| Formula | Symmetry | measured | Theory | Remark | Result |
|---|---|---|---|---|---|
| CoRhAs | No. 62 | - | DFT-r2SCAN | - | magnetic moment 0.28 μB/atom |
| Ba3CuCoVO8 | No. 8 | - | r²SCAN+U | - | density 5.54 g/cm³; energy above competing phases 74 meV/atom |
| CoMnF6 | No. 14 | - | r²SCAN+U | - | largest atomic moment 2.61 μB; magnetisation 0.72 T; lead of parallel spins over the best other order 1 meV per magnetic atom |
| Sr2RuCu3As4 | No. 21 | - | DFT-r2SCAN | the magnetic order is undecided | largest atomic moment 0.72 μB; magnetisation 0.00 T; size of the spin polarisation at Fermi level 0.0 %; lead of parallel spins over the best other order -6 meV per magnetic atom |
| Sr3Fe3O8 | No. 65 | - | DFT-r2SCAN | - | magnetic moment 0.00 μB/atom |
| Ir3Te6I2 | R-3 | - | DFT-r2SCAN | - | formation energy -0.10 eV/atom |
| CsPtSn | No. 216 | - | DFT-r2SCAN | - | formation energy -0.27 eV/atom |
| Li2PdTl | I4/mmm | - | DFT-r2SCAN | - | density 8.29 g/cm³; energy above competing phases 33 meV/atom; states at Fermi level 0.29 per eV per atom |
| N2S6O4 | P1 | - | r²SCAN+D4 | - | formation energy -0.24 eV/atom |
| Sc4C3 | No. 220 | - | DFT-r2SCAN | - | formation energy -0.64 eV/atom |
| LiCo5 | No. 189 | - | DFT-r2SCAN | - | largest atomic moment 1.89 μB; magnetisation 1.56 T; size of the spin polarisation at Fermi level 66 %; lead of parallel spins over the best other order 140 meV per magnetic atom |
| La3ScO6 | No. 148 | - | DFT-HSE06 | - | calculated band gap 5.63 eV |
| BaHo2PdO5 | No. 127 | - | DFT-PBE | 4f moments left out | magnetic moment 0.00 μB/atom |
| tungsten diboride | No. 59 | WB2 (P6/mmm): volume 8.03 Å³/atom (diffraction) | DFT-PBE | - | volume 9.6 Å³/atom |
| Li2V3O7 | No. 1 | - | DFT-HSE06 | - | calculated least direct gap 2.83 eV; density 3.74 g/cm³ |
| Cs3VCl2F4 | No. 123 | - | r²SCAN+U | - | largest atomic moment 1.50 μB; magnetisation 0.00 T; lead of parallel spins over the best other order -16 meV per magnetic atom |